Benchmark for O3-KCrS2

### Curie-Weiss temperature
| source | value | notes |
|---|---|---|
| r2SCAN | 221 K | calculated |
| expt. | 116 K | - |
| expt. | 112 K | - |

### Lattice constant a
| source | value | notes |
|---|---|---|
| PBE | 3.668 Å | calculated |
| PBEsol | 3.608 Å | calculated |
| r2SCAN | 3.648 Å | calculated |
| expt. | 3.618 Å | α-NaFeO2 type, hexagonal axes |
| expt. | 3.62 Å | F5_1 type |
| expt. | 3.602 Å | - |

### Volume
| source | value | notes |
|---|---|---|
| r²SCAN+rVV10 | 20.12 Å³/atom | calculated |
| PBEsol | 19.61 Å³/atom | calculated |
| PBE | 20.63 Å³/atom | calculated |
| CHGNet 0.3.0 (machine-learned potential) | 20.97 Å³/atom | calculated |
| r2SCAN | 20.41 Å³/atom | calculated |
| MACE-MPA-0 (machine-learned potential) | 20.52 Å³/atom | calculated |
| SevenNet-0 (machine-learned potential) | 20.7 Å³/atom | calculated |
| expt. | 19.99 Å³/atom | diffraction |